Calculated properties

When SnGePb4 in P3m1, #156 is calculated with r²SCAN, the cell length a is 4.713 Å, the cell parameter along the c axis is 11.71 Å, the mass per unit volume is 7.523 g/cm³, the nearest-neighbor distance averaged over all atoms is 2.848 Å, the distance from tin to the closest atom in its first coordination shell is 2.906 Å and the maximum first-shell Sn–neighbour separation r_max is 2.948 Å.
When a nanosheet of MoSTe is calculated with PBE, the cell length a is 3.365 Å, the nearest-neighbor distance averaged over all atoms is 2.532 Å, the thickness between the outermost atoms is 3.377 Å, the distance from molybdenum to the closest atom in its first coordination shell is 2.438 Å and the maximum first-shell Mo–neighbour separation r_max is 2.721 Å.
When NbW in Cmme, #67 is calculated with PBEsol, the cell length a is 3.191 Å, the cell length b is 4.538 Å, the cell parameter along the c axis is 9.102 Å, the mass per unit volume is 13.95 g/cm³, the nearest-neighbor distance averaged over all atoms is 2.734 Å and the smallest separation between any tungsten atom and another atom is 2.695 Å.
When Sn3SiGe2 in Imm2 (-2% biaxial strain in the (001) plane) is calculated with PBEsol, the cell length a is 4.181 Å, the cell length b is 4.206 Å, the cell parameter along the c axis is 18.64 Å, the mass per unit volume is 5.363 g/cm³, the nearest-neighbor distance averaged over all atoms is 2.567 Å and the distance from silicon to the closest atom in its first coordination shell is 2.472 Å.
We ran PBEsol on Mg5HgSTe2Se3 in Cm, #8 (+2.4% biaxial strain in the (100) plane) and found that its cell length a is 15.47 Å, its cell length b is 4.419 Å, its cell parameter along the c axis is 10.47 Å, its mass per unit volume is 4.094 g/cm³, its nearest-neighbor distance averaged over all atoms is 2.598 Å and its distance from sulfur to the closest atom in its first coordination shell is 2.496 Å.
When Gd3OSF5 in Pm, #6 is calculated with PBE+U, the cell length a is 9.550 Å, the cell length b is 3.754 Å, the cell parameter along the c axis is 9.612 Å and the cell angle beta (conventional cell) is 119.4 °.
When ScGaAl2N4 in Pm (+3% biaxial strain in the (010) plane) is calculated with PBEsol, the cell length a is 5.293 Å, the cell length b is 3.159 Å, the cell parameter along the c axis is 5.767 Å, the mass per unit volume is 3.870 g/cm³, the nearest-neighbor distance averaged over all atoms is 1.945 Å and the distance from aluminum to the closest atom in its first coordination shell is 1.912 Å.
When ZnSnO2 in Pmm2, #25 (at 4 GPa) is calculated with PBE+D3(BJ), the cell length a is 5.464 Å, the cell length b is 5.484 Å, the cell parameter along the c axis is 7.790 Å, the mass per unit volume is 6.149 g/cm³, the nearest-neighbor distance averaged over all atoms is 2.061 Å and the distance from tin to the closest atom in its first coordination shell is 2.206 Å.
We ran PBE on Ge2ZrTiO6 in P4/mmm, #123 and found that its cell length a is 4.036 Å, its cell parameter along the c axis is 7.976 Å, its mass per unit volume is 4.862 g/cm³ and its nearest-neighbor distance averaged over all atoms is 2.116 Å.
We ran PBEsol on α-quartz SiO2 (-1.5% biaxial strain in the (11-20) plane) and found that its cell length a is 4.892 Å, its cell parameter along the c axis is 5.353 Å, its mass per unit volume is 2.674 g/cm³, its nearest-neighbor distance averaged over all atoms is 1.615 Å, its distance from silicon to the closest atom in its first coordination shell is 1.615 Å and its maximum first-shell Si–neighbour separation r_max is 1.620 Å. In experiments on unstrained SiO2 (low quartz (α quartz), P3121), a = 4.913, c = 5.405 Å. In experiments on unstrained SiO2 (β-quartz (low-temperature form, trigonal), P3121), the density is 2.65 g/cm³ (293 K).
When GeBi2Sb2Se7 in P3m1, #156 is calculated with rev-vdW-DF2, the cell length a is 4.094 Å, the cell parameter along the c axis is 22.35 Å, the mass per unit volume is 6.585 g/cm³, the nearest-neighbor distance averaged over all atoms is 2.859 Å, the distance from antimony to the closest atom in its first coordination shell is 2.823 Å and the maximum first-shell Sb–neighbour separation r_max is 3.023 Å.
We ran PBE on Mg2YNi9 in R-3m, #166 and found that its cell length a is 4.842 Å and its cell parameter along the c axis is 23.54 Å.
We ran PBE on CsNaF2 in R-3m, #166 and found that its cell length a is 3.806 Å, its cell parameter along the c axis is 19.23 Å, its mass per unit volume is 4.003 g/cm³ and its nearest-neighbor distance averaged over all atoms is 2.631 Å.
When Hg2P3Cl in C2/c, #15 (-0.8% uniaxial strain along [100]) is calculated with PBEsol, the cell length a is 7.795 Å, the cell length b is 8.862 Å, the cell parameter along the c axis is 7.598 Å, the mass per unit volume is 6.781 g/cm³, the nearest-neighbor distance averaged over all atoms is 2.409 Å and the distance from mercury to the closest atom in its first coordination shell is 2.454 Å. Measurements on Hg2P3Cl (C2/c) find a = 7.834, b = 8.844 Å (crystal structure refinement, on the paper's own axes).
We ran PBE on In3AlAs2P2 in Amm2, #38 and found that its cell length a is 4.217 Å, its cell length b is 8.403 Å, its cell parameter along the c axis is 11.91 Å, its mass per unit volume is 4.591 g/cm³ and its nearest-neighbor distance averaged over all atoms is 2.525 Å.
We ran PBEsol on Mn2FeNi3 in Pmmm, #47 and found that its cell length a is 2.432 Å, its cell length b is 3.563 Å, its cell parameter along the c axis is 7.308 Å, its mass per unit volume is 8.962 g/cm³ and its nearest-neighbor distance averaged over all atoms is 2.418 Å.
We ran PBEsol on Ga2Al3P2As3 in Imm2, #44 and found that its cell length a is 3.952 Å, its cell length b is 3.952 Å, its cell parameter along the c axis is 27.92 Å, its mass per unit volume is 3.863 g/cm³ and its nearest-neighbor distance averaged over all atoms is 2.413 Å.
We ran LDA on CdMnTe2 in P-3m1, #164 (-3% uniaxial strain along [0001]) and found that its cell length a is 4.117 Å, its cell parameter along the c axis is 6.482 Å, its mass per unit volume is 7.374 g/cm³, its nearest-neighbor distance averaged over all atoms is 2.831 Å, its distance from tellurium to the closest atom in its first coordination shell is 2.783 Å and its maximum first-shell Te–neighbour separation r_max is 2.978 Å.
When HfZr3S8 in P4/mmm, #123 (at 5 GPa) is calculated with PBEsol, the cell length a is 4.310 Å, the cell parameter along the c axis is 12.19 Å, the mass per unit volume is 5.198 g/cm³, the nearest-neighbor distance averaged over all atoms is 2.635 Å and the average distance from the S site to its 4 nearest neighbors is 2.639 Å.
When Zr3Si3N8 in R3 is calculated with PBEsol, the cell length a is 9.186 Å, the cell parameter along the c axis is 6.701 Å, the mass per unit volume is 4.781 g/cm³, the nearest-neighbor distance averaged over all atoms is 1.810 Å, the distance from zirconium to the closest atom in its first coordination shell is 1.981 Å and the maximum first-shell Zr–neighbour separation r_max is 2.224 Å.
When MgCu4Sn in F-43m is calculated with r²SCAN, the cell length a is 6.992 Å, the mass per unit volume is 7.719 g/cm³, the nearest-neighbor distance averaged over all atoms is 2.608 Å, the distance from tin to the closest atom in its first coordination shell is 2.900 Å and the maximum first-shell Sn–neighbour separation r_max is 3.028 Å. As measured, MgCu4Sn (F-43m) has a = 7.042 Å.
We ran PBE on Ni2Ge in Pnma (-0.75% biaxial strain in the (001) plane) and found that its cell length a is 5.118 Å, its cell length b is 3.806 Å, its cell parameter along the c axis is 7.326 Å, its mass per unit volume is 8.843 g/cm³, its nearest-neighbor distance averaged over all atoms is 2.385 Å and its distance from nickel to the closest atom in its first coordination shell is 2.371 Å.
We ran PBE on HgZnS2 in R3m, #160 (at 6 GPa) and found that its cell length a is 3.898 Å, its cell parameter along the c axis is 19.59 Å, its mass per unit volume is 6.378 g/cm³, its nearest-neighbor distance averaged over all atoms is 2.348 Å, its distance from zinc to the closest atom in its first coordination shell is 2.283 Å and its maximum first-shell Zn–neighbour separation r_max is 2.349 Å.
When Ni4SiAs8 in I4_1/a, #88 is calculated with PBE, the cell length a is 11.60 Å and the cell parameter along the c axis is 6.614 Å.
When HfSiC2 in R3m, #160 (-2% biaxial strain in the (0001) plane) is calculated with PBEsol, the cell length a is 3.216 Å, the cell parameter along the c axis is 16.86 Å, the mass per unit volume is 7.608 g/cm³, the nearest-neighbor distance averaged over all atoms is 1.952 Å, the distance from hafnium to the closest atom in its first coordination shell is 2.079 Å and the maximum first-shell Hf–neighbour separation r_max is 2.216 Å.
When CoSn2 in I4/mcm, #140 (-1.5% biaxial strain in the (001) plane) is calculated with PBEsol, the cell length a is 6.184 Å, the cell parameter along the c axis is 5.457 Å, the mass per unit volume is 9.433 g/cm³, the nearest-neighbor distance averaged over all atoms is 2.678 Å, the distance from cobalt to the closest atom in its first coordination shell is 2.678 Å and the maximum first-shell Co–neighbour separation r_max is 2.728 Å. As measured, unstrained CoSn2 (C16 (CuAl2 type), I4/mcm) has a = 6.361, c = 5.452 Å (X-ray diffraction).
We ran rev-vdW-DF2 on GeGa2Te4 in R3m, #160 (+1.6% biaxial strain in the (0001) plane) and found that its cell length a is 4.139 Å, its cell parameter along the c axis is 38.88 Å, its mass per unit volume is 6.239 g/cm³, its nearest-neighbor distance averaged over all atoms is 2.822 Å, its distance from gallium to the closest atom in its first coordination shell is 2.763 Å and its maximum first-shell Ga–neighbour separation r_max is 3.065 Å.
When In4Ga4SSe7 in P3m1 is calculated with r²SCAN+D3(BJ), the cell length a is 3.860 Å, the cell parameter along the c axis is 32.95 Å, the mass per unit volume is 5.167 g/cm³ and the nearest-neighbor distance averaged over all atoms is 2.529 Å.
We ran PBE+D3(BJ) on InSe in R3m (-0.75% biaxial strain in the (0001) plane) and found that its cell length a is 3.997 Å, its cell parameter along the c axis is 24.95 Å, its mass per unit volume is 5.594 g/cm³, its nearest-neighbor distance averaged over all atoms is 2.649 Å, its distance from selenium to the closest atom in its first coordination shell is 2.648 Å and its maximum first-shell Se–neighbour separation r_max is 2.649 Å. Measurements on unstrained InSe (rhombohedral, R3m) find a density of 5.59 g/cm³. Measurements on unstrained InSe (γ-3R, R3m) find a = 4, c = 24.946 Å (single crystal).
When zinc-blende BP in F-43m, #216 (-1.5% biaxial strain in the (111) plane) is calculated with PBEsol, the cell length a is 4.481 Å, the mass per unit volume is 3.085 g/cm³, the nearest-neighbor distance averaged over all atoms is 1.935 Å, the distance from boron to the closest atom in its first coordination shell is 1.935 Å, the maximum first-shell B–neighbour separation r_max is 1.955 Å and the relative change in the (111) interplanar spacing is 0.324 %. When unstrained BP (cubic, F-43m) is measured, the density is 2.97 g/cm³ (theoretical density). When unstrained BP (sphalerite, F-43m) is measured, a = 4.538 Å (298 K, low-temperature form).
When AlB2-type YB2 in P6/mmm, #191 is calculated with PBEsol, the cell length a is 3.272 Å, the cell parameter along the c axis is 3.818 Å, the mass per unit volume is 5.185 g/cm³, the nearest-neighbor distance averaged over all atoms is 2.155 Å, the distance from boron to the closest atom in its first coordination shell is 1.889 Å and the maximum first-shell B–neighbour separation r_max is 1.889 Å. When it is measured, a = 3.304, c = 3.846 Å (AlB2 type) and the density is 5.07 g/cm³ (AlB2 type, X-ray density).
We ran r²SCAN on HfZr2TiN4 in Pmm2 (-1.5% biaxial strain in the (001) plane) and found that its cell length a is 3.127 Å, its cell length b is 4.434 Å, its cell parameter along the c axis is 6.424 Å, its mass per unit volume is 8.664 g/cm³, its nearest-neighbor distance averaged over all atoms is 2.196 Å and its distance from titanium to the closest atom in its first coordination shell is 2.172 Å.